Simulation summary

crystal, symmetry, system, method, computed minimum direct band gap [eV], experiment
RbBe2BO3F2, R32, on the lattice of CsBe2BO3F2, HSE06@PBE, 7.442, unstrained RbBe2BO3F2 (R32): optical gap 8.18 eV (UV absorption edge)
ordered Hf₀.₅Zr₀.₅O₂, P3̄m1, shear strain of +2.25% between the [11̄00] and [112̄0] directions, HSE06@PBE, 6.242, -
ScInAl2N4, P3m1, -, GW (G0W0 from PBE), 2.624, -
cubic barium zirconate, Pm3̄m, under uniaxial strain of +1% in the [111] direction, DFT (LDA), 3.242, "unstrained BaZrO3 (cubic perovskite, Pm-3m): smallest direct gap 5.3 eV (Gamma-Gamma)"